Relaxed structures from a DFT study of Al on Ta's site in SrBi2Ta2O9 (Cmc21)

They can include metastable forms and reference structures, such as a clean host or a free molecule. Learned potentials proposed many of the starting structures, and made any amorphous part.

A periodic cell (16 Bi, 72 O, 8 Sr and 16 Ta atoms), relaxed in DD-RSH-CAM with forces of up to 0.13 eV/Å left:
112
Lattice="0 0 -11.1166 0 11.1055 -5.5583 12.5713 -2.7764 0" pbc="T T T"
O 1.681 8.351 -15.466
O 10.519 8.359 -15.517
O 6.233 8.499 -15.124
O 8.679 4.52 -14.155
O 3.893 7.303 -14.166
O 0.007 6.709 -14.128
Ta 10.507 4.177 -14.036
Ta 2.055 6.95 -14.033
Sr 12.57 6.96 -14.032
Bi 5.032 3.976 -13.398
Bi 7.54 6.748 -13.406
Bi 5.033 9.526 -13.398
O 10.527 2.734 -12.738
O 2.054 5.509 -12.74
O 10.897 5.519 -12.684
O 1.678 8.295 -12.683
O 10.528 8.289 -12.739
O 6.23 2.594 -12.342
O 6.338 5.376 -12.348
O 6.235 8.154 -12.344
O 8.677 1.028 -11.389
O 3.898 3.816 -11.389
O 8.676 6.588 -11.392
O 3.893 9.361 -11.389
Sr 12.568 -1.402 -11.25
Ta 10.509 1.377 -11.256
Ta 2.065 4.155 -11.253
O 0.003 4.383 -11.34
Sr 0 6.92 -11.251
Ta 10.51 6.928 -11.256
O 12.567 7.161 -11.336
Ta 2.059 9.704 -11.256
Bi 7.546 -1.204 -10.622
Bi 5.045 1.564 -10.638
Bi 7.541 4.348 -10.615
Bi 5.034 7.125 -10.623
O 2.063 0.031 -9.955
O 10.516 2.809 -9.957
O 2.055 5.581 -9.955
O 10.517 8.362 -9.956
O 10.89 0.025 -9.908
O 1.693 2.796 -9.906
O 10.884 5.576 -9.907
O 1.683 8.349 -9.907
O 6.338 0.164 -9.57
O 6.241 2.941 -9.571
O 6.344 5.73 -9.569
O 6.233 8.499 -9.567
O 8.678 -1.032 -8.611
O -0.001 1.161 -8.576
O 3.9 1.741 -8.581
O 8.678 4.516 -8.605
O 0 6.712 -8.574
O 3.896 7.286 -8.606
Ta 10.516 -1.378 -8.476
Ta 2.068 1.402 -8.475
Sr 0.002 4.179 -8.477
Ta 10.513 4.175 -8.475
Ta 2.06 6.953 -8.475
Sr 0 9.734 -8.476
Bi 7.55 1.2 -7.83
Bi 5.03 3.959 -7.835
Bi 7.532 6.757 -7.847
Bi 5.02 9.526 -7.836
O 2.04 -0.044 -7.18
O 10.525 2.735 -7.181
O 2.045 5.507 -7.181
O 10.515 8.283 -7.183
O 10.895 -0.032 -7.126
O 1.675 2.744 -7.124
O 10.896 5.519 -7.124
O 1.679 8.293 -7.127
O 6.342 -0.178 -6.783
O 6.244 2.604 -6.776
O 6.341 5.373 -6.788
O 6.227 8.152 -6.791
O 8.68 1.032 -5.834
O 12.57 1.608 -5.775
O 3.895 3.802 -5.833
O 8.678 6.578 -5.823
O 3.893 9.347 -5.833
O 0.008 9.946 -5.784
Sr 0.002 1.366 -5.693
Ta 10.517 1.374 -5.695
Ta 2.061 4.152 -5.695
Sr 0.002 6.919 -5.692
Ta 10.506 6.928 -5.698
Ta 2.055 9.709 -5.695
Bi 7.536 -1.212 -5.067
Bi 5.029 1.567 -5.053
Bi 7.527 4.349 -5.073
Bi 5.018 7.132 -5.057
O 2.048 0.03 -4.399
O 10.518 2.805 -4.396
O 2.061 5.582 -4.399
O 10.888 0.02 -4.347
O 1.68 2.798 -4.349
O 10.896 5.574 -4.349
O 6.337 0.167 -4.008
O 6.236 2.941 -4.005
O 6.33 5.72 -4.006
O 3.894 1.735 -3.053
O 8.675 -1.033 -3.037
O 0.002 1.158 -3.001
Ta 10.507 -1.379 -2.917
Ta 2.058 1.398 -2.916
Sr 0 4.18 -2.91
Bi 7.533 1.196 -2.289
O 2.062 -0.048 -1.626
O 10.891 -0.034 -1.566
O 1.686 2.741 -1.565
O 6.323 -0.165 -1.222

A periodic cell (1 Al, 16 Bi, 72 O, 8 Sr and 15 Ta atoms, charge +4), relaxed in HSE06 with forces of up to 0.26 eV/Å left:
112
Lattice="0 0 -11.1166 0 11.1055 -5.5583 12.5713 -2.7764 0" pbc="T T T"
O 10.548 8.38 -15.463
O 1.644 8.456 -15.417
O 6.311 8.265 -15.015
O 0.074 6.726 -14.069
Sr 12.5 7.007 -14.05
O 3.916 7.721 -14.122
Ta 10.461 4.202 -14.003
O 8.629 4.524 -14.047
Ta 2.054 6.99 -14.028
Bi 4.994 3.915 -13.464
Bi 7.517 6.607 -13.483
Bi 5.195 9.394 -13.488
O 2.238 5.535 -12.782
O 10.509 2.777 -12.695
O 10.895 5.585 -12.653
O 10.544 8.329 -12.688
O 1.724 2.731 -12.639
O 1.691 8.315 -12.611
O 6.208 2.611 -12.266
O 6.269 5.38 -12.255
O 6.223 8.12 -12.259
O 3.767 9.949 -12.072
O 0.23 10.128 -11.453
O 0.038 4.451 -11.393
O 8.627 1.052 -11.311
O 3.918 3.705 -11.293
Sr 12.536 4.147 -11.261
Ta 2.03 4.163 -11.286
O 8.625 6.628 -11.267
Ta 10.411 6.956 -11.255
Sr 12.553 -1.36 -11.224
Ta 10.456 1.389 -11.238
Ta 2.048 9.667 -11.206
Bi 7.392 -1.308 -10.646
Bi 4.807 1.755 -10.636
Bi 7.519 4.21 -10.637
Bi 5.058 6.881 -10.591
O 2.36 0.153 -10.057
O 2.16 5.694 -10.046
O 10.911 0.056 -9.881
O 10.507 2.83 -9.927
O 1.616 2.953 -9.867
O 10.959 5.639 -9.917
O 10.573 8.373 -9.925
O 1.898 8.457 -9.841
O 6.258 2.815 -9.495
O 6.255 5.533 -9.502
O 6.244 8.33 -9.521
O 5.861 -0.282 -9.362
O 2.355 0.031 -8.743
O 3.797 2.155 -8.56
O 8.689 4.57 -8.585
O 0.046 6.758 -8.645
Ta 10.521 -1.339 -8.456
O 8.685 -1.022 -8.54
O 0.127 1.22 -8.487
Al 1.903 1.908 -8.47
Ta 10.532 4.218 -8.476
Ta 2.109 6.831 -8.49
Sr 12.518 6.994 -8.455
O 3.949 7.22 -8.464
Sr 12.49 1.462 -8.427
Bi 7.565 1.081 -7.776
Bi 5.028 3.807 -7.789
Bi 7.564 6.678 -7.837
Bi 5.011 9.441 -7.825
O 2.026 5.47 -7.199
O 10.878 0.035 -7.092
O 10.582 2.808 -7.14
O 10.931 5.57 -7.105
O 1.622 8.242 -7.134
O 10.56 8.307 -7.138
O 1.66 2.779 -6.972
O 6.324 -0.293 -6.73
O 6.301 2.561 -6.679
O 6.286 5.337 -6.733
O 6.287 8.148 -6.65
O 8.639 1.114 -5.867
O 3.954 3.861 -5.834
O 8.665 6.613 -5.812
O 3.899 9.173 -5.817
Ta 2.04 9.524 -5.834
Sr 12.531 -1.306 -5.663
Ta 10.497 1.414 -5.662
Ta 2.089 4.142 -5.651
Ta 10.491 6.95 -5.673
O 0.063 10.017 -5.712
O 12.567 1.653 -5.632
Sr 12.524 4.13 -5.65
Bi 7.481 4.179 -5.081
Bi 4.989 7.015 -5.126
Bi 7.508 -1.379 -5.019
Bi 4.984 1.408 -4.992
O 2.237 0.155 -4.508
O 2.223 5.746 -4.439
O 10.805 0.051 -4.304
O 10.465 2.858 -4.347
O 10.878 5.586 -4.312
O 1.768 2.902 -4.23
O 6.265 5.564 -3.95
O 6.262 0.009 -3.945
O 6.258 2.812 -3.927
O 8.626 -1.136 -2.958
O 0.064 1.178 -3.002
O 3.958 1.744 -2.971
Ta 10.47 -1.369 -2.89
Ta 2.079 1.385 -2.903
Sr 12.542 1.403 -2.895
Bi 7.471 1.15 -2.236
O 2.136 -0.073 -1.602
O 10.867 -0.009 -1.542
O 6.254 -0.196 -1.12
